Computed values

WC-type VN (P-6m2), +1% uniaxial strain along [1-100]
functional: SevenNet-l3i5 (machine-learned potential)
volume: 9 Å³/atom
expt.: unstrained VN (Fm-3m): volume = 8.79 Å³/atom (diffraction)